cubic tin dioxide (Pa-3, No. 205), Ir_Sn, site fraction 1/8 by r2SCAN → a 5.090 Å, average of the 6 shortest interatomic distances from the doping site 2.030 Å, relative change in volume per atom -1.127 %
chalcopyrite copper gallium telluride, (110) surface plane, thickness t = 6.4 Å by PBEsol → conduction band minimum below the vacuum level 4.72 eV
B2FeMn2 (P4/mbm, No. 127) by PBEsol+SOC → net magnetization 0.89 μB/atom
beta-tellurium trioxide by GW (G0W0@r2SCAN) → calculated widest gap in the density of states around E_F 3.357 eV, calculated energy gap between occupied and unoccupied states 3.357 eV; vs measured: band gap 3.25 eV (VF3-type rhombohedral (phase I, beta-TeO3), powder)
B2Nb4SSn (P-6m2, No. 187) by PBEsol → formation energy -0.75 eV atom⁻¹
ClIRb (P-1, No. 2), (100) surface plane, thickness t = 9.1 Å by r2SCAN → nearest-neighbor distance averaged over all atoms 3.005 Å, z_max − z_min of the slab's atomic positions 6.984 Å, shortest interatomic contact 2.802 Å
IrPtTi (P63/mmc, No. 194), (10-10) surface plane, thickness t = 11.3 Å by HSE06 → work function φ 3.82 eV
CaFeOSe (P21, No. 4), Va_Se×, supercell size: 32 atoms by HSE06 → calculated widest gap in the density of states around E_F 2.032 eV, calculated energy gap between occupied and unoccupied states 2.032 eV, net magnetic moment of the simulation cell (spin only) 0.000 μ_B, maximum site-projected spin moment 3.369 μ_B; vs measured: undoped CaFeOSe (orthorhombic layered, corner-shared FeSe2O2 tetrahedra, Pnma): band gap 1.83 eV (single crystal, 300 K, single-crystal optical absorption)
AlAu2Ca (R-3m, No. 166), (11-20) surface plane, thickness t = 4.5 Å by PBEsol → surface formation energy 0.94 J m⁻²
As4Cu4Sr3 (P-3m1, No. 164), Ba_Sr (site 2 of 2), site fraction 1/9 by r2SCAN → ΔE_sub 0.26 eV
RhCoRu2Ni2 (Cm) by SOGGA (remark: doubtful: it includes the strain energy of another functional's geometry) → enthalpy of mixing ΔH_mix from the Amm2 end members RhCo3Ni2 and RhRu3Ni2 33.41 meV atom⁻¹
Pd3Zr (I4/mmm, No. 139) by LDA → volume 15.4 Å3/atom; vs measured: Pd3Zr (P63/mmc): volume 15.74 Å³/atom (diffraction)
Cs5Hg19 (I4/m) by MS0 → density of states within about 0.4 eV of the Fermi energy 0.415 states/eV per atom
Ru6Sc5Ti (Cmmm, No. 65), Va_Ru× (next to 6 Ru, 6 Sc and 2 Ti), 36-atom supercell, elemental reference states by r2SCAN → ΔE_f 1.62 eV
Bi2Cu2InO4Se2 (I4/mmm, No. 139), W_Bi, site fraction 1/8 by r2SCAN → density of states within about 0.4 eV of the Fermi energy 0.166 states/eV per atom
Ge4MnSe5, (100) slab, approximately 9 Å thick by PBEsol+DMFT → calculated band gap 1.16 eV
Ru5Ta2V (Pbam, No. 55) by PET-OMat-S (machine-learned potential) → frequency of the lowest Γ-point optical mode (negative values denote imaginary frequencies) 63.31 cm^-1
Hf2Se10Sn2Ta (C2/m, No. 12) by r2SCAN+D3(BJ) → formation energy -0.95 eV atom⁻¹
In3K2 (I4/mmm, No. 139) by LDA+SOC → volume 32.7 Å3/atom
PtSeTe (P-3m1, No. 164), Bi_Te, 25% Bi doping by r2SCAN+D3(BJ) → density of states within about 0.4 eV of the Fermi energy 0.324 states/eV per atom
Mg8In (I4/mmm), neutral N interstitial, 27-atom cell, Mg-rich by MACE-MPA-0 (machine-learned potential) → ΔE_f -1.34 eV
Rh5V4 (I4/mmm, No. 139), (110) surface plane, thickness t = 11.3 Å by r2SCAN → surface formation energy 2.67 J m⁻²
AuIn2SbSn2 (R-3m, No. 166), Va_In×, supercell size: 24 atoms by PBEsol (remark: doubtful) → density of states within about 0.4 eV of the Fermi energy 0.490 states/eV per atom
alpha-rhombohedral boron, O_B (7-fold site), site fraction 1/48 by PBEsol → calculated energy gap between occupied and unoccupied states 0.000 eV
BrCl3H2LiRb (P1, No. 1) by PET-MAD-S 1.6 (machine-learned potential) → polycrystalline transverse sound velocity 1.594 km/s, Debye temperature (elastic) 182.8 K
CdMg3O7Zn3 (R3m, No. 160), Va_Zn× (site 3 of 3), supercell size: 42 atoms by PBEsol (remark: doubtful: the moment doesn't fit the electron count, so bands are partly filled on this k-mesh) → net magnetic moment of the simulation cell (spin only) 1.75 μ_B, maximum site-projected spin moment 0.324 μ_B
Ti3TaGe2Si6 (C222), neutral Ta-on-Ti antisite (next to 4 Ge and 6 Si), 48-atom cell, from the pure elements by HSE06 (remark: doubtful: it includes the strain energy of another functional's geometry) → ΔE_f 0.29 eV
GeIn4S3 (I4/mmm, No. 139), (100) surface plane, thickness t = 5.6 Å by PET-MAD-S 1.6 (machine-learned potential) → surface formation energy 0.30 J m⁻²
Al5Co2Ir2Ni (P2/m, No. 10) by HSE06 → calculated band gap 0.00 eV
ZnInAlTe4 (I-4), Tl substituting for In, 1 in 8 by HSE06 (remark: doubtful: it includes the strain energy of another functional's geometry) → ΔE_sub 0.83 eV
LiNaO4W (R3, No. 146) by r2SCAN → direction-averaged optical dielectric constant 2.466, orientationally averaged refractive index in the long-wavelength limit 1.570, birefringence (n_e − n_o) 0.004
AlAs2In3Sb2 (C2, No. 5), Zn_Al, site fraction 1/5 by HSE06 → calculated widest gap in the density of states around E_F 0.466 eV, calculated energy gap between occupied and unoccupied states 0.000 eV